| crystal | space group | system | measured | functional | remark | result |
|---|---|---|---|---|---|---|
| Mg₂GeSiP₄ | I4̄, tetragonal | at 10 gigapascals | - | DFT-PBEsol | - | V/N 18.2 Å3/atom |
| Rb2PNO6 | Pm | - | - | SevenNet-0 (machine-learned potential) | without LO-TO splitting | highest optical phonon frequency at Γ 1312 1/cm |
| W₂S₃Se | P6̄m2, hexagonal | - | - | PBE+D3(BJ) | - | V/N 18.0 Å3/atom |
| ZrHfN₂ | P6̄m2, hexagonal | +0.75% isotropic strain within the (101̄0) plane | - | DFT (LDA) | - | average DOS within approximately ±0.2 eV of the Fermi level 0.267 states/eV per atom |
| wurtzite ZnO | P63mc | -1% uniaxial strain along [11-20] | unstrained ZnO (P63mc): band gap = 3.2 eV (300 K) | HSE06@PBE | - | computed minimum direct energy gap 2.429 eV |
| PdPtSi | F4̄3m, cubic | +3% isotropic strain within the (001) plane | - | PET-MAD-S 1.6 (machine-learned potential) | - | strain energy E_s 20.53 meV atom⁻¹; half-trace of the in-plane stress tensor (compression negative) 7.290 GPa |
| GaHgSSe | P6̄m2, hexagonal | - | - | r²SCAN+D3(BJ) | - | V/N 26.6 Å3/atom |
| Li2Sn2O5 | Ccc2 | +1% uniaxial strain along [010] | - | rigid-ion Morse (force field) | - | V/N 15.7 Å3/atom |
| GeSiO₄ | P2₁/c, monoclinic | uniaxial strain ε = -0.5% along [100] | - | rigid-ion Morse (force field) | - | V/N 8.9 Å3/atom |
| NaYZn6P5 | I4mm | - | - | SevenNet-0 (machine-learned potential) | - | lowest Γ-point phonon frequency excluding acoustic modes (imaginary reported as negative) -56.44 1/cm |
| rock-salt rubidium chloride | - | +1.5% isotropic strain within the (001) plane | - | DFT-PBEsol | - | strain energy E_s 1.696 meV atom⁻¹; half-trace of the in-plane stress tensor (compression negative) 0.577 GPa |
| ilmenite-type MnSnO3 | R-3 | - | volume = 12.02 Å³/atom (diffraction) | PET-OMat-S (machine-learned potential) | - | V/N 12.6 Å3/atom |
| Zr2N2O | P1 | -4.5% uniaxial strain along [001] | - | DFT-PBE | - | strain energy E_s 16.48 meV atom⁻¹; uniaxial stress (tension positive) -8.690 GPa |
| Mg2ZnCl6 | C2/m | +2% biaxial strain in the (100) plane, other dimensions held | - | PBE+D3(BJ) | - | computed minimum direct energy gap 4.716 eV |
| HfSi₅N₈ | R3̄m, rhombohedral | - | - | DFT-PBEsol | - | V/N 9.2 Å3/atom |
| Ag4PdNiSn2 | Pm | - | - | DFT-PBE | - | average DOS within approximately ±0.2 eV of the Fermi level 0.429 states/eV per atom |